Formula	Space group	System	observed	Method	Result
orthorhombic AgAlO2	-	uniaxial [001] strain of +1.5%	AgAlO2 (Pna21): optical gap 2.95 eV (at an unstated temperature, on a powder)	evGW@r²SCAN	calculated VBM–CBM gap 3.11 eV
WNi2 intermetallic	Cmcm	-	-	PBEsol	bulk elastic modulus 281 GPa